Simulation summary

PBE+D4 gives 2H-carborundum (#186) (+0.8% biaxial strain parallel to (11-20)) a volume of 10 Å³ per atom. In experiments on unstrained SiC (P63mc), the volume is 10.34 Å³/atom (diffraction).
rev-vdW-DF2 predicts that ordered AlSe0.5S0.5 (#160) has a volume of 23 Å³ per atom.
RPBE predicts that ordered Sc0.5Ga0.5N (#156) has a volume of 14 Å³ per atom.
PET-OMAD-S (machine-learned potential) predicts that L11 NiCu (#166) has a volume of 11 Å³ per atom.
PET-MAD-S 1.6 (machine-learned potential) predicts that Al2BAs3 (#119) (-0.5% biaxial strain parallel to (110)) has a volume of 20 Å³ per atom.
PW91 gives AgCuAl3 (#156) a volume of 17 Å³ per atom.
CHGNet 0.3.0 (machine-learned potential) gives CsCl-type AuZn a volume of 16 Å³ per atom. Measurements on it find a volume of 15.48 Å³/atom (diffraction).
DFT (r2SCAN) predicts that TiW2 (#139) has a volume of 16 Å³ per atom.
MACE-MPA-0 (machine-learned potential) gives antiperovskite Ca3NSb a volume of 23 Å³ per atom. When it is measured, the volume is 22.87 Å³/atom (diffraction).
DFT-PBEsol gives zinc-blende GaAs (F-43m) (-3% biaxial strain in the (111) plane) a volume of 22 Å³ per atom. When unstrained GaAs (F-43m) is measured, the volume is 22.59 Å³/atom (diffraction).
PET-OMat-S (machine-learned potential) predicts that hexagonal InGaO3 (#194) (-0.8% [0001] uniaxial strain) has a volume of 12 Å³ per atom. In experiments on unstrained InGaO3 (P63/mmc), the volume is 11.42 Å³/atom (diffraction).
DFT (r2SCAN) gives KNa2CuO2 (I4mm) (at 4 GPa) a volume of 15 Å³ per atom.